Simulation summary

W2S3Se [P3m1] by DFT (LDA) -> calculated bandgap 0.76 eV
TiGeO4 [Cmmm] by optB88-vdW -> mean atomic volume 10.3 A^3/atom
rock-salt InN [Fm3̄m, No. 225] by DFT (LDA) (remark: without LO-TO splitting) -> top zone-centre optical mode 278 cm⁻¹ [expt.: InN (F-43m): highest zone-centre phonon 457 cm⁻¹ (film, Raman scattering)]
HgTe2I [Pmma] by DFT-PBEsol -> mass per unit volume 7.445 g/cm3, mean nearest-neighbour (NN) spacing 2.869 Å, lattice parameter a 11.90 Å, b lattice parameter 4.246 Å, unit-cell edge length c 5.146 Å, mean distance d_avg of the 4 nearest atoms from the Hg site 2.905 Å